{"formula": "rock-salt tin antimonide", "sg": "No. 225", "case": "ε_[001] = -0.5%, uniaxial", "xc": "DFT (LDA)", "volume per atom [Å³/atom]": 27, "lab value": "unstrained SnSb (Fm-3m): volume 28.79 Å³/atom (diffraction)"}
{"formula": "VPtSe4", "sg": "No. 164", "xc": "r2SCAN+rVV10", "D(E) averaged from about 0.2 eV below to about 0.2 eV above EF [states/eV per atom]": 0.433, "degree of spin polarisation around EF [%]": 73.79, "largest local spin magnetic moment μ_spin [μ_B]": 1.621}
{"formula": "Cu2AgIn", "sg": "No. 216", "xc": "vdW-DF-C09", "E_form [eV atom⁻¹]": 0.1}
{"formula": "tungsten(IV) telluride", "case": "2D form, isotropic in-plane strain of +0.75%", "xc": "DFT-r2SCAN", "D(E) averaged from about 0.2 eV below to about 0.2 eV above EF [states/eV per atom]": 0.108, "total energy per atom referenced to zero strain [meV/atom]": 1.703, "average in-plane stress σ2D (+ tensile, − compressive) [N/m]": 1.014}
{"formula": "K2CuSb", "sg": "No. 63", "case": "(001)-plane biaxial strain: -1%", "xc": "DFT-PBEsol", "theoretical lowest direct band-gap energy E_dir [eV]": 1.206}
{"formula": "HgSbS2", "sg": "No. 166", "case": "same cell size and shape as AuSbS2", "xc": "DFT-r2SCAN", "D(E) averaged from about 0.2 eV below to about 0.2 eV above EF [states/eV per atom]": 0.418, "mean carrier speed at the Fermi energy [10⁵ m/s]": 7.203}
{"formula": "ZnB2CSi", "sg": "No. 31", "case": "P = 6 GPa", "xc": "DFT-PBEsol", "cell parameter a [Å]": 2.836, "cell length b [Å]": 10.19, "cell parameter along the c axis [Å]": 3.849, "ρ [g/cm³]": 3.797, "mean nearest-neighbour distance [Å]": 1.833, "min. B–1NN distance [Å]": 1.586}
{"formula": "Mn3Fe3Sn2", "sg": "No. 99", "xc": "DFT-r2SCAN", "D(E) averaged from about 0.2 eV below to about 0.2 eV above EF [states/eV per atom]": 0.563, "degree of spin polarisation around EF [%]": -54.71, "largest local spin magnetic moment μ_spin [μ_B]": 2.988}